Calculated properties

Sn2S3Te (space group C2), at 0.5 GPa by PET-OMAD-S (machine-learned potential) → average volume per atom 28.7 Å³/atom
TiO2-II (space group Pbcn, #60) by SevenNet-l3i5+D3(BJ) (machine-learned potential) → average volume per atom 10.3 Å³/atom; vs experimental value: TiO2 (P42/mnm): volume 10.41 Å³/atom (diffraction)
TiAlBaLaO6 (space group F-43m, #216) by MACE-MPA-0 (machine-learned potential) → average volume per atom 12.1 Å³/atom
SnCuAg (space group I4mm, #107), pressure: 8 GPa by r2SCAN → calculated VBM–CBM gap 0.00 eV
CrNb2Ta2N5 (space group C2/m, #12) by SevenNet-l3i5 (machine-learned potential) → formation enthalpy -0.81 eV per atom
Co2LiS2O2 (space group Cm, #8), +1.6% biaxial strain parallel to (001) by PET-OMat-S (machine-learned potential) → average volume per atom 12.6 Å³/atom
orthorhombic Mo2C, +2% biaxial strain parallel to (001) by PBEsol → density of states within about 0.4 eV of the Fermi energy 0.595 states/eV per atom, E_strained − E_unstrained 16.67 meV per atom, mean in-plane normal stress in the tension-positive convention 10.30 GPa
GaInSeTe (space group P-3m1, #164), -1% biaxial strain parallel to (0001) by B3LYP → calculated VBM–CBM gap 1.08 eV
SnBaN2C2S2Cl2 (space group Pm, #6) by HSE06@PBE (remark: doubtful: the step to a band edge, which was taken from another method's bands, may not hold here) → calculated VBM–CBM gap 3.39 eV
B2NSb (space group R3m, #160) by PBEsol (remark: without LO-TO splitting) → highest phonon wavenumber at q = 0 (without LO–TO splitting) 974 1/cm
Hf2Zr2S3Se5 (space group P3m1), +2% biaxial strain in the (0001) plane by LDA → average volume per atom 23.5 Å³/atom
Hg3Mg3BeTe7 (space group R3m, #160) by SevenNet-0 (machine-learned potential) → elastic modulus C44 9.70 GPa
Ga5InPAs5 (space group Cm, #8), biaxially strained by +3% in the (010) plane, cell otherwise fixed by MACE-MPA-0+D3(BJ) (machine-learned potential) → E_strained − E_unstrained 20.75 meV per atom, mean in-plane normal stress in the tension-positive convention 4.377 GPa
hexagonal close-packed Ir, -2% biaxial strain parallel to (0001) by PBEsol (remark: doubtful) → avg. Fermi velocity v_F 5.830 10⁵ m/s
ZnHgK2As2 (space group P-6m2, #187) by PET-OMat-S (machine-learned potential) → incompressibility 28 GPa
InScSn2 (space group Fm-3m, #225) by PBE (remark: without LO-TO splitting) → highest phonon wavenumber at q = 0 (without LO–TO splitting) 100 1/cm
tetragonal β-Bi2O3 by r2SCAN → calculated VBM–CBM gap 2.02 eV; vs experimental value: optical gap 2.27 eV (from a Tauc plot for an indirect gap, at an unstated temperature, by diffuse reflectance, on a powder)
NaLi2F3 (space group Immm), at 4.5 GPa by PBEsol → maximum first-shell bond length around sodium 2.186 angstrom, volume change -6.255 %
SnMg2Se6O, 2D form by MACE-MPA-0 (machine-learned potential) → formation enthalpy -0.50 eV per atom
NiPtTi2Si2 (space group P21/m, #11) by MACE-MPA-0 (machine-learned potential) (remark: without LO-TO splitting) → highest phonon wavenumber at q = 0 (without LO–TO splitting) 378 1/cm
InGaB2N4 (space group Pm) by MACE-MPA-0 (machine-learned potential) → formation enthalpy -0.38 eV per atom
AgPbSn (space group Fmmm) by MACE-MPA-0 (machine-learned potential) → average volume per atom 25.6 Å³/atom
ordered In0.625Al0.375N (space group C2/m, #12), C2/m ordering, 50% unlike pairs by vdW-DF2 (remark: doubtful: it includes the strain energy of another functional's geometry) → formation enthalpy -0.14 eV per atom
Zn3P2 (space group Pn-3m, #224) by PBEsol → formation enthalpy 0.00 eV per atom; vs experimental value: Zn3P2 (P42/nmc): formation enthalpy -38 kcal/mol (298 K)